Computed values

Formula  Space group  Case  Method  Result  experiment
chalcopyrite silver indium ditelluride  -  Sc_{In} center, 1 of 8 replaced  SevenNet-0 (machine-learned potential)  substitution energy -1.53 eV  -
PtGdSi  -  (110)-oriented film, t ≈ 7 Å, outermost Pt atoms replaced with Pd  r2SCAN meta-GGA  net moment 2.42 μB/atom  -
TaRu5Si4  P4/mmm  -  PET-OMAD-S (machine-learned potential)  lowest optical phonon at the zone centre (negative if imaginary) 49.78 cm⁻¹  -
Pd3HfTe7Se  P3m1  -  DFT-LDA  density of states within about 0.4 eV of the Fermi level 0.455 states/eV per atom  -
α-V2O5  Pmmn  (100) surface, 7.1 Å film  HSE06 hybrid DFT  theoretical band gap 3.98 eV  bulk V2O5 (orthorhombic layered (Pmmn)): optical gap = 2.3 eV (single crystal, 300 K, transmission EELS)
Ni2CaP4  Fddd  (010) surface plane, thickness t = 4.6 Å  r2SCAN meta-GGA  theoretical band gap 0.00 eV  -
La8SbP3Te4  R-3m  -  r2SCAN+SOC  density of states within about 0.4 eV of the Fermi level 0.418 states/eV per atom  -
wurtzite InP  P63mc  Bi substituting for In, 1 in 24  AM05  theoretical widest gap near the Fermi level 0.378 eV; theoretical gap between filled and empty levels 0.378 eV  InP (P63mc): band gap = 1.42 eV (nanostructure, 300 K, photoluminescence)